Simulation summary

Within r2SCAN, MgCd<sub>2</sub>SSe<sub>2</sub> (P3m1) is found to have an electron effective mass of 0.22 m₀. ZrSi<sub>4</sub>C<sub>5</sub> (P3m1) was studied in GFN1-xTB (tight binding), where its electron effective mass equals 5.02 m₀. TiSi3O8 (P2/m) (+0.5% biaxial strain in the (001) plane) was studied in revTPSS, where its electron effective mass equals 1.09 m₀. Within r2SCAN, Cd<sub>2</sub>TeSO<sub>8</sub> (P-4m2) (on the lattice of Mg2TeSO8) is found to have an electron effective mass of 0.56 m₀. Within r2SCAN, indium monosulfide (Pnnm) (+4.5% shear strain between [010] and [001]) is found to have an electron effective mass of 0.37 m₀. Measurements on unstrained InS (orthorhombic, Pnnm) find an electron mass of 0.4 m_e. Within rMS-RPBEl, Sr<sub>2</sub>TeSe<sub>2</sub> (I4/mmm) (at 2 GPa) is found to have an electron effective mass of 0.32 m₀. chalcopyrite cadmium silicon phosphide (-0.8% uniaxial strain along [110]) was studied in WC, where its electron effective mass equals 0.33 m₀. Within rev-vdW-DF2, AlPGeS (P3m1) is found to have an electron effective mass of 0.47 m₀. LiCdInSe3 (Cm) (+1% biaxial strain in the (010) plane) was studied in HSE06, where its electron effective mass equals 0.18 m₀. Within HSE06, Bi2O2Se (I4/mmm) is found to have an electron effective mass of 0.19 m₀. When it is measured, the electron mass is 0.37 m_e (along c). Ag<sub>6</sub>AsPS<sub>6</sub> (R3) was studied in vdW-DF2, where its electron effective mass equals 0.53 m₀. C<sub>2</sub>H<sub>4</sub>S<sub>2</sub> (Pna2<sub>1</sub>) was studied in LDA, where its electron effective mass equals 2.32 m₀. BaZn<sub>2</sub>As<sub>2</sub> (P-3m1) (-2% biaxial strain in the (0001) plane) was studied in PBEsol (remark: doubtful: the gap is so narrow that the bands may be inverted), where its electron effective mass equals 0.27 m₀. Within r2SCAN, SrPb<sub>2</sub>SnTe<sub>3</sub>S (Pm) (-2% uniaxial strain along [100]) is found to have an electron effective mass of 0.34 m₀. Within PBEsol, NaMg<sub>2</sub>InSe<sub>4</sub> (Ama2) is found to have an electron effective mass of 0.16 m₀. CsMg<sub>4</sub>SbAs<sub>2</sub> (P4/mmm) was studied in LDA, where its electron effective mass equals 0.30 m₀. Within rVV10, C10H8Br2Cl2N2Pd (P-1) (at 2 GPa) (remark: doubtful) is found to have an electron effective mass of 4.87 m₀. Hf<sub>2</sub>CN<sub>4</sub> (P-3m1) (+3% biaxial strain in the (0001) plane) was studied in GLLB-SC, where its electron effective mass equals 0.93 m₀. Within r2SCAN, Ba<sub>2</sub>Zn<sub>2</sub>PBiO (Cm) is found to have an electron effective mass of 0.26 m₀. cesium hexafluoroaluminate (I4/mmm) was studied in PBEsol, where its electron effective mass equals 0.45 m₀. ZnInGaSe<sub>3</sub>Te (P1) was studied in PBEsol, where its electron effective mass equals 0.12 m₀. C18H4Cl4As4S4 (P-1) was studied in rVV10 (remark: doubtful: the cells may differ in a second way, such as a distortion that only some of them made, so their differences needn't come from the stated change), where its electron effective mass equals 2.42 m₀. Within PBEsol, KNaBeGeCl<sub>6</sub> (R3) is found to have an electron effective mass of 1.20 m₀. Within r2SCAN+D3(BJ), C<sub>2</sub>N<sub>4</sub>O<sub>4</sub>S<sub>3</sub> (C2/c) (at 3 GPa) is found to have an electron effective mass of 2.45 m₀. Within mTASK, carbon disulfide (P4<sub>2</sub>/mnm) (remark: doubtful) is found to have an electron effective mass of 2.10 m₀. Within r2SCAN, Al<sub>2</sub>B<sub>3</sub>P<sub>4</sub>As (R3m) is found to have an electron effective mass of 0.40 m₀. Within HSE06, Na<sub>3</sub>NbSe<sub>2</sub>Te<sub>2</sub> (Fmm2) is found to have an electron effective mass of 0.96 m₀. Within r2SCAN, LiOsAs<sub>2</sub>O<sub>6</sub> (R3) is found to have an electron effective mass of 1.87 m₀. Within r2SCAN+rVV10, C10H8 (P21/c) is found to have an electron effective mass of 3.21 m₀. Within rVV10, C<sub>7</sub>H<sub>8</sub>Te (P2<sub>1</sub>) (remark: doubtful) is found to have an electron effective mass of 2.58 m₀. PbSrInSbO6 (F-43m) was studied in r2SCAN, where its electron effective mass equals 0.26 m₀. C<sub>2</sub>H<sub>7</sub>NS (Cc) (at 3 GPa) was studied in rVV10 (remark: doubtful: two programs disagree under rVV10), where its electron effective mass equals 1.05 m₀.